DFT results

Q: What does TM give for cubic MgAuSb (F-43m) ((001) plane strained biaxially by +2%)?
A: The average volume per atom is 22.5 A^3/atom.

Task: estimate the rev-vdW-DF2 result for monoclinic SnPtS4 (C2/m).
Answer: average volume per atom 20.9 A^3/atom

Q: What does r²SCAN-L give for hexagonal CoReAs2 (P6_3/mmc)?
A: The average volume per atom is 15.0 A^3/atom.

Task: estimate the PET-MAD-S 1.6 (machine-learned potential) result for face-centered cubic palladium ((111) plane strained biaxially by -1.5%).
Answer: average volume per atom 14.7 A^3/atom
In the lab, unstrained Pd (Fm-3m) shows a volume of 14.75 Å³/atom (diffraction).

Task: estimate the PET-OMat-S+D3(BJ) (machine-learned potential) result for monoclinic CsKLaBiTe4 (P2/m).
Answer: average volume per atom 39.6 A^3/atom

Task: estimate the vdW-DF2 result for VAu6Ni (P4/mmm).
Answer: average volume per atom 18.9 A^3/atom

Q: What does vdW-DF2 give for IrTeBr (P3m1)?
A: The average volume per atom is 28.8 A^3/atom.

Task: estimate the BLYP result for ZrW2TiC4 (C2/m).
Answer: average volume per atom 11.4 A^3/atom

Q: What does PET-OMat-S (machine-learned potential) give for orthorhombic Mn3HgS4 (Pmm2) (remark: not the ground state)?
A: The average volume per atom is 23.4 A^3/atom.

Q: What does optPBE-vdW give for tetragonal Nb5CuAl4 (P4/mmm)?
A: The average volume per atom is 16.6 A^3/atom.

Task: estimate the MACE-MPA-0 (machine-learned potential) result for ScNi4As2 (P42/mnm).
Answer: average volume per atom 13.6 A^3/atom

Task: estimate the PET-OMAD-S (machine-learned potential) result for tetragonal Ta6Mo (I4/mmm) (at a pressure of 3 GPa).
Answer: average volume per atom 17.0 A^3/atom